When TiB (Pnma) is measured, the volume is 10.67 Å³/atom (diffraction).
Task: estimate the r2SCAN result for TiB (I41/amd).
Answer: average volume per atom 10.6 Å³/atom

Task: estimate the SevenNet-l3i5 (machine-learned potential) result for Rb3BrI2 (P-3m1).
Answer: average volume per atom 49.5 Å³/atom

Q: What does HSE06 give for InHHfF6 (#1)?
A: The average volume per atom is 20.1 Å³/atom.

Task: estimate the SevenNet-0+D3(BJ) (machine-learned potential) result for ordered Cs0.25Rb0.75CaAs0.5Sb0.5 (#107).
Answer: average volume per atom 37.3 Å³/atom

Task: estimate the PBEsol result for BaPt4Al (F-43m).
Answer: average volume per atom 18.7 Å³/atom

Q: What does PBEsol give for PbCd2SeTe2 (#8) (under uniaxial strain of +1.5% in the [010] direction)?
A: The average volume per atom is 35.4 Å³/atom.

Task: estimate the HSE12s result for W3Zn2CdAl6 (#69).
Answer: average volume per atom 15.2 Å³/atom

Task: estimate the r²SCAN+D4 result for Ca4O3F2 (#12).
Answer: average volume per atom 15.2 Å³/atom